Computed values

the RPA on the volume (on r²SCAN's orbitals) gives antifluorite Li2Se a RPA atomic volume of 17.65 Å³ per atom. Experiment gives it a volume of 18.05 Å³/atom (diffraction).
the RPA on the volume (on r²SCAN's orbitals) gives SiO2 (R-3) a RPA atomic volume of 17.56 Å³ per atom. In the lab, SiO2 (P3121) shows a volume of 12.58 Å³/atom (diffraction).